Simulation summary

trigonal LN by r²SCANh => ΔE$_{f}$ -2.81 eV per atom; vs lab value: formation enthalpy -1338 kJ/mol
kagome-staircase cobalt(II) orthovanadate by r2SCAN => ΔE$_{f}$ -1.95 eV per atom
orthorhombic BaCuTe$_{3}$Y (Cmcm, no. 63) by HSE06 => ΔE$_{f}$ -1.50 eV per atom
CaAl2O4 (P21) by r²SCANh => ΔE$_{f}$ -3.33 eV per atom; vs lab value: CaAl2O4 (orthorhombic): formation enthalpy -2326 kJ/mol, or -3.444 eV/atom
monoclinic LiDyW$_{2}$O$_{8}$ (lithium dysprosium tungstate) (P2/c, no. 13) by HSE06 => ΔE$_{f}$ -2.57 eV per atom
orthorhombic AsGe$_{4}$Th$_{5}$ (Immm, no. 71) by r2SCAN => ΔE$_{f}$ -1.07 eV per atom
orthorhombic BaCdSe$_{2}$ (Pnma, no. 62) by r²SCAN+rVV10 => ΔE$_{f}$ -1.56 eV per atom
HfTiNi6 (P63/mmc) by r2SCAN => ΔE$_{f}$ -0.46 eV per atom
orthorhombic SeSi$_{2}$ (Cmcm, no. 63) by r2SCAN => ΔE$_{f}$ 0.02 eV per atom
La3CoZn (P21/m) by r2SCAN => ΔE$_{f}$ -0.09 eV per atom
monoclinic ordered Sr$_{0.5}$Ca$_{0.5}$O$_{2}$ (C2, no. 5) by r2SCAN => ΔE$_{f}$ -2.11 eV per atom
orthorhombic Co$_{5}$Os$_{3}$ (Cmmm, no. 65) by r2SCAN => ΔE$_{f}$ 0.26 eV per atom
Y4ZnSi3 (Pmm2) by r2SCAN => ΔE$_{f}$ -0.78 eV per atom
trigonal BaMgO$_{2}$ (P3$_{1}$21, no. 152) by PBE0 => ΔE$_{f}$ -2.66 eV per atom
tetragonal Au$_{2}$Si$_{2}$Y (I4/mmm, no. 139) by PBEsol => ΔE$_{f}$ -0.65 eV per atom
monoclinic GaGe$_{2}$LiO$_{6}$ (C2/c, no. 15) by r²SCAN+U => ΔE$_{f}$ -2.06 eV per atom
zinc-blende GaAs (F-43m) by r2SCAN => ΔE$_{f}$ -0.45 eV per atom; vs lab value: formation enthalpy -71 kJ/mol, or -0.368 eV/atom (298 K)
monoclinic Sr$_{2}$GeO$_{4}$ (strontium orthogermanate) (P2$_{1}$/c, no. 14) by r2SCAN => ΔE$_{f}$ -2.74 eV per atom
Mg6Te5Se (C2/m) by HSE06 => ΔE$_{f}$ -1.03 eV per atom
hexagonal IrMg$_{2}$Sn (P6$_{3}$/mmc, no. 194) by r2SCAN => ΔE$_{f}$ -0.45 eV per atom
orthorhombic AgF$_{5}$Mg$_{2}$ (Cmcm, no. 63) by r2SCAN => ΔE$_{f}$ -3.06 eV per atom
tetragonal CoSc$_{4}$Zn$_{3}$ (P4/mmm, no. 123) by r2SCAN => ΔE$_{f}$ -0.39 eV per atom
layered perovskite strontium pyroniobate (Cmc2$_{1}$, no. 36) by r²SCANh => ΔE$_{f}$ -3.21 eV per atom
cubic BaCeO$_{3}$ (barium cerium oxide) (Pm$\bar{3}$m, no. 221) by HSE06 => ΔE$_{f}$ -3.16 eV per atom; vs lab value: BaCeO3 (Pnma): formation enthalpy -1690 kJ/mol (298.15 K, solution calorimetry in HCl + KI)